We ran rigid-ion Morse (force field) on ordered Ge0.25Si0.75O2 in C2, no. 5 and found that its V/N is 14.5 Å³/atom.
When LuSbAs in C2 (-3% uniaxial strain along [010]) is calculated with PET-OMat-S (machine-learned potential), the V/N is 23.7 Å³/atom.
We ran MACE-MPA-0 (machine-learned potential) on Mn4AuZn3 in P4/mmm (+0.5% uniaxial strain along [100]) and found that its V/N is 14.6 Å³/atom.
When BAs in P6_3/mmc, no. 194 is calculated with rev-vdW-DF2, the V/N is 18.4 Å³/atom. As measured, BAs (F-43m) has a volume of 13.63 Å³/atom (diffraction).
We ran PBEsol on the titanium silicide TiSi in Cmmm, no. 65 (+3% biaxial strain in the (100) plane) and found that its V/N is 14.5 Å³/atom.
When the hafnium zirconium vanadium oxide HfZr2VO8 in P3m1, no. 156 is calculated with rev-vdW-DF2, the V/N is 13.4 Å³/atom.
When CuAlTi2O6 in P4/mmm is calculated with SevenNet-0 (machine-learned potential), the V/N is 11.1 Å³/atom.
When zinc-blende ZnS in F-43m is calculated with PBEsol, the V/N is 19.2 Å³/atom. In experiments on it, the volume is 19.09 Å³/atom (diffraction).
When Pb4C3Ge in P-4m2, no. 115 is calculated with r2SCAN, the V/N is 21.8 Å³/atom.
We ran MACE-MPA-0 (machine-learned potential) on ZrO2 in P42/nmc (-0.8% biaxial strain in the (001) plane) and found that its V/N is 11.6 Å³/atom. Experiment gives unstrained ZrO2 (P42/nmc) a volume of 11.16 Å³/atom (diffraction).
We ran LDA on Se5Te in C2, no. 5 (-1.5% biaxial strain in the (010) plane) and found that its V/N is 24.2 Å³/atom.
When Sb3Ga4As7 in R3m is calculated with LDA (remark: doubtful: the cells may differ in a second way, such as a distortion that only some of them made, so their differences needn't come from the stated change), the V/N is 23.6 Å³/atom.
When the scandium aluminum arsenide ScAlAs2 in I4_1/amd, no. 141 is calculated with PBEsol, the V/N is 19.2 Å³/atom.
When the magnesium scandium oxide MgSc2O4 in Fd-3m, no. 227 is calculated with PBEsol, the V/N is 11.8 Å³/atom.
We ran r2SCAN+D3(BJ) on the yttrium chloride YCl in F-43m, no. 216 and found that its V/N is 29.5 Å³/atom.
When the sodium cobalt nickel oxide Na2CoNiO4 in P-3m1, no. 164 (-1.6% biaxial strain in the (0001) plane) is calculated with PBEsol, the V/N is 9.3 Å³/atom.
When InFeCrO4 in R3m is calculated with PBE, the V/N is 12.2 Å³/atom.
We ran MACE-MPA-0 (machine-learned potential) on Sn2HfGeN4 in Cm, no. 8 and found that its V/N is 15.6 Å³/atom.
When BaSb2O6 in P-31m, no. 162 (+1.2% biaxial strain in the (0001) plane) is calculated with r2SCAN, the V/N is 16.0 Å³/atom. When unstrained BaSb2O6 (P-31m) is measured, the volume is 15.59 Å³/atom (294 K, diffraction).
We ran PBEsol on Pt and found that its V/N is 15.0 Å³/atom. In the lab, it shows a volume of 15.09 Å³/atom (diffraction).
When Cd4SSe2Te in P3m1 (-0.75% biaxial strain in the (0001) plane) is calculated with PET-OMat-S (machine-learned potential), the V/N is 30.2 Å³/atom.
We ran MACE-MPA-0+D3(BJ) (machine-learned potential) on ordered W0.5Mo0.5S2 in R3m, no. 160 (-1.5% uniaxial strain along [1-100]) and found that its V/N is 17.4 Å³/atom.
When CaAg5 intermetallic in P6/mmm, no. 191 is calculated with PBEsol, the V/N is 20.1 Å³/atom.
When the niobium titanium silicide NbTi3Si4 in Pmmm, no. 47 (+0.5% biaxial strain in the (001) plane) is calculated with PBEsol, the V/N is 14.5 Å³/atom.